A neutral Sn vacancy in SrSn₂Se₃ [#164] (24-atom cell) was studied in PBEsol, where its computed widest band gap in the vicinity of the Fermi level equals 0.541 eV and its computed E_LUMO − E_HOMO equals 0.154 eV. In experiments on GaAlO3 (alloy, R-3c), the band gap is 6.45 eV (film, XPS energy-loss onset). Within HISS, a neutral Al vacancy (site 3 of 3) in GaAlO₃ [#8] (30-atom cell) is found to have a computed widest band gap in the vicinity of the Fermi level of 2.634 eV, a computed E_LUMO − E_HOMO of 2.389 eV, a total magnetic moment per cell of 3 μ_B and a largest atomic spin magnetic moment of 0.764 μ_B. CsCrP₂S₇ [#5] was studied in TASK, where its computed widest band gap in the vicinity of the Fermi level equals 1.658 eV and its computed E_LUMO − E_HOMO equals 1.658 eV. Y on the Ca site in perovskite RbCaH₃ (12.5% Y) was studied in HSE06, where its computed widest band gap in the vicinity of the Fermi level equals 3.644 eV, its total magnetic moment per cell equals 1 μ_B and its largest atomic spin magnetic moment equals 0.091 μ_B. O substituting for F in RuAgF6 [P-31c] (8.33% O) was studied in r²SCAN0 (remark: doubtful), where its computed widest band gap in the vicinity of the Fermi level equals 1.997 eV and its computed E_LUMO − E_HOMO equals 1.997 eV. Within HSE06, Ga on the Zn site in MgZnS₂ [#115] (1 in 8) is found to have a computed widest band gap in the vicinity of the Fermi level of 2.658 eV, a computed E_LUMO − E_HOMO of 0.384 eV, a total magnetic moment per cell of 0.996 μ_B and a largest atomic spin magnetic moment of 0.310 μ_B. Within HSE06, ZnTiN2 [I-42d] is found to have a computed widest band gap in the vicinity of the Fermi level of 2.787 eV and a computed E_LUMO − E_HOMO of 2.787 eV. When undoped Si3N4 (cubic spinel, Fd-3m) is measured, the band gap is 4.8 eV (powder, soft X-ray absorption and emission spectroscopy). Pt on the Si site (6-fold site) in gamma-Si₃N₄ (4.17% Pt) was studied in DSH, where its computed widest band gap in the vicinity of the Fermi level equals 5.241 eV and its computed E_LUMO − E_HOMO equals 5.241 eV. In the lab, undoped Cd3ZnO4 (alloy, Fm-3m) shows an optical gap of 2.8 eV. Within B3LYP, Hg on the Zn site in Cd₃ZnO₄ [#31] (1 in 4) is found to have a computed widest band gap in the vicinity of the Fermi level of 1.433 eV and a computed E_LUMO − E_HOMO of 1.433 eV. A sheet of GdSI was studied in HSE06, where its computed widest band gap in the vicinity of the Fermi level equals 3.499 eV, its computed E_LUMO − E_HOMO equals 3.499 eV and its largest atomic spin magnetic moment equals 7.012 μ_B. La5AgS8 [I-4] was studied in optB88-vdW, where its computed widest band gap in the vicinity of the Fermi level equals 1.504 eV and its computed E_LUMO − E_HOMO equals 1.504 eV. As substituting for Sb in Ca2MnSbO6 [C2/m] (1 in 4) was studied in HSE06 (remark: not the ground state), where its computed widest band gap in the vicinity of the Fermi level equals 2.411 eV, its computed E_LUMO − E_HOMO equals 2.411 eV, its total magnetic moment per cell equals 16 μ_B and its largest atomic spin magnetic moment equals 3.474 μ_B. Within HSE06, a neutral Cu-on-Al antisite defect in CuInAl₄O₈ [#216] (56-atom cell) is found to have a computed widest band gap in the vicinity of the Fermi level of 0.809 eV, a computed E_LUMO − E_HOMO of 0.514 eV, a total magnetic moment per cell of 2 μ_B and a largest atomic spin magnetic moment of 0.512 μ_B. Within r2SCAN, W3MoSe8 [P-6m2] is found to have a computed widest band gap in the vicinity of the Fermi level of 1.066 eV and a computed E_LUMO − E_HOMO of 1.066 eV. P on the Ni site in CdI2-type NiO₂ (1 in 9) was studied in LDA, where its computed widest band gap in the vicinity of the Fermi level equals 0.808 eV and its computed E_LUMO − E_HOMO equals 0.000 eV. Within GW (G₀W₀@r²SCAN), Au on the Be site in wurtzite-derived BeSiN₂ (1 in 8) is found to have a computed widest band gap in the vicinity of the Fermi level of 3.627 eV and a computed E_LUMO − E_HOMO of 1.708 eV. Experiment gives MgMoO4 (C2/m) an optical gap of 4.97 eV (the energy at which the edge's Urbach tails converge, from 100 to 500 K, by optical absorption, on a single crystal). Within HSE06, V substituting for Mo (site 2 of 2) in β-MgMoO4 [C2/m] (1 in 4) is found to have a computed widest band gap in the vicinity of the Fermi level of 3.236 eV, a computed E_LUMO − E_HOMO of 1.808 eV, a total magnetic moment per cell of 1 μ_B and a largest atomic spin magnetic moment of 0.484 μ_B. Ba3SiO5 [I4/mcm] was studied in r²SCAN+SOC, where its computed widest band gap in the vicinity of the Fermi level equals 3.982 eV and its computed E_LUMO − E_HOMO equals 3.982 eV. As measured, Ga2Te5 (I4/m) has a smallest direct gap of 1.36 eV (film, optical absorption corrected for scattering). Ta on the Ga site in Ga₂Te₅ [#87] (1 in 8) was studied in GW (G₀W₀@r²SCAN), where its computed widest band gap in the vicinity of the Fermi level equals 0.901 eV and its computed E_LUMO − E_HOMO equals 0.312 eV. Within rSCAN, Sr₂Hf₃S₈ [#12] is found to have a computed widest band gap in the vicinity of the Fermi level of 2.046 eV and a computed E_LUMO − E_HOMO of 2.046 eV. Sc₃VO₆ [#148] was studied in HSE06 (remark: doubtful), where its computed widest band gap in the vicinity of the Fermi level equals 2.923 eV. A neutral S-on-Mo antisite (next to 2 S and 4 Se) in WMo3S3Se5 [Cm] (24-atom cell) was studied in r²SCAN+D3(BJ), where its computed widest band gap in the vicinity of the Fermi level equals 0.434 eV and its computed E_LUMO − E_HOMO equals 0.024 eV. Within PBEsol, a neutral Li interstitial in AlBr4 [P-1] (30-atom cell) is found to have a computed widest band gap in the vicinity of the Fermi level of 0.789 eV and a computed E_LUMO − E_HOMO of 0.682 eV. Measurements on Ca3SiO (Imma) find a band gap of 0.87 eV (powder, diffuse reflectance). Ca₃SiO [#74] was studied in r²SCAN-L, where its computed widest band gap in the vicinity of the Fermi level equals 0.300 eV and its computed E_LUMO − E_HOMO equals 0.300 eV.